Simulation summary

r²SCAN+rVV10 run on ordered In0.75Ga0.25Sb in P-43m, No. 215, (210) surface, outermost layer half a plane of InGa, subsurface Sb, from the bulk band edges finished: ionization potential = 4.54 eV
r²SCAN run on Ag2Ga in P-62m, (10-10) surface, ending in half a plane of Ag2Ga over Ag finished: surface energy = 0.94 J/m²
r²SCAN run on tungsten iron boride (WFeB) in Pnma, No. 62, (001) surface, outermost layer Fe, subsurface B finished: moment within spheres of topmost atoms (Fe) = 2.89 μB
DD-RSH-CAM run on Sr7Zr(BO3)6 in R-3, O vacancy, site 18f at 0.01 0.74 0.8 finished: transition level above valence band (+2/+1) = 4.61 eV, transition level below conduction band (+2/+1) = 3.47 eV, transition level above valence band (+1/0) = 4.95 eV, transition level below conduction band (+1/0) = 3.12 eV, transition level above valence band (0/-1) = 6.94 eV, transition level below conduction band (0/-1) = 1.13 eV
HSE06 run on wurtzite aluminium nitride in P6_3mc, No. 186, O-O pair (O(N)–O(N)) finished: binding energy (positive if they attract) (O_N(+1) + O_N(+1) → O_N–O_N(+2)) = -0.56 eV, binding energy (positive if they attract) (O_N(-1) + O_N(+1) → O_N–O_N(0)) = 1.20 eV, binding energy (positive if they attract) (O_N(-1) + O_N(-1) → O_N–O_N(-2)) = 0.57 eV
HSE06 run on HfO2 (hafnium dioxide) in Pca2_1, No. 29, Ti-vacancy pair (Ti(Hf)–Va(Hf)) (remark: the host may rearrange around Ti_Hf–v_Hf(-1); Ti_Hf–v_Hf can rearrange into a lower defect) finished: transition level above valence band (-1/-2) = 1.84 eV, transition level below conduction band (-1/-2) = 4.25 eV
r²SCAN+rVV10 run on ordered GeTe0.75Se0.25 in P2/c, No. 13, (10-1) surface, outermost layer Ge4Te3Se, subsurface Ge4Te3Se, from the bulk band edges finished: ionization potential = 4.16 eV
r²SCAN+rVV10 run on Rb2WS4 (rubidium tetrathiotungstate) in Pnma, No. 62, (101) surface, outermost layer Rb, subsurface 2 S and S finished: outer atoms move out from slab middle (Rb) = -0.32 Å
r²SCAN run on C14 MoBe2 in P63/mmc, (10-10) surface, ending in half a plane of Be over 2 Be and Mo2Be finished: surface energy = 3.27 J/m²
r²SCAN with HSE06 band edges run on sulvanite-type copper vanadium selenide, substitutional Br on the Se site (Br(Se)) finished: unpaired electrons (charge +1) = 0.00, unpaired electrons (charge 0) = 1, unpaired electrons (charge -1) = 2
r²SCAN+U run on pyrochlore V2Lu2O7 finished: net magnetic moment = 0.18 μB per atom [measured: net moment 0.176 μB/atom (at 5 K, by magnetisation measurements, on a polycrystal)]
r²SCAN run on ZnAs2 (zinc diarsenide) in P4_32_12, No. 96 finished: energy above hull = 0.0 meV/atom, cohesive energy = 2.62 eV/atom, density = 5.11 g/cm³ [measured: ZnAs2 (P21/c): density 5.08 g/cm³]
r²SCAN run on Gd2Cu2Cd intermetallic in P4/mbm, No. 127, (110) surface, outermost layer half a plane of Cd, subsurface Gd finished: tensile surface stress averaged over directions = 0.5 N/m
r²SCAN run on ZrPd in Cmcm, (010) surface, ending in Zr over Pd finished: surface energy = 1.62 J/m²
r²SCAN run on PdSn2 intermetallic in I4_1/acd, No. 142, (001) surface, outermost layer 2 Sn, subsurface Pd finished: work function = 4.18 eV
r²SCAN run on Be2Sn2AsP3 in C2, (100) surface, ending in half a plane of P over BeSn finished: outer atoms move out from slab middle (P) = -0.03 Å
r²SCAN+rVV10 run on stibnite-type BiSbSe3, self-trapped hole (remark: no self-trapped carrier was found) finished: trapping energy = 0.00 eV
r²SCAN with HSE06 band edges run on Ba2Ti4O9F2 in C2/m, Cl on O's site, site 2a at 0 0 0 (remark: further charges may be stable) finished: transition level above valence band (+1/0) = 3.62 eV, transition level below conduction band (+1/0) = 0.49 eV
r²SCAN with HSE06 band edges run on ordered In0.5Al0.5N in Pmc2_1, No. 26, N-on-Al antisite (N(Al)) finished: emission width at 300 K (hole capture at charge 0) = 0.44 eV
r²SCAN run on pyrochlore calcium pyroniobate, Ca and Nb on each other's sites, charge: 0 finished: energy to exchange two nearby atoms = 0.75 eV
HSE06 run on alpha-quartz silicon dioxide, C-Li pair (C(Si)–Li(i)) (remark: C_Si–Li_i can rearrange into a lower defect) finished: binding energy (positive if they attract) (C_Si(0) + Li_i(+1) → C_Si–Li_i(+1)) = 0.16 eV, binding energy (positive if they attract) (C_Si(0) + Li_i(0) → C_Si–Li_i(0)) = 1.87 eV
r²SCAN with HSE06 band edges run on ordered In0.5Ga0.5N in I-42d, No. 122, substitutional Mg on the Ga site (Mg(Ga)), chemical potentials set by the host's decomposition products finished: formation energy with Fermi level at valence band top (charge 0) = 1.92 eV, formation energy with Fermi level at valence band top (charge -1) = 1.97 eV
r²SCAN run on Nb5Si3B in P63/mcm, (0001) surface, ending in Nb3Si3 over Nb2B finished: work function = 4.20 eV
r²SCAN+rVV10 with HSE06 band edges run on NaCl-type strontium monoselenide, substitutional Li on the Sr site (Li(Sr)) (remark: further charges may be stable) finished: emission width at 300 K (electron capture at charge 0) = 0.36 eV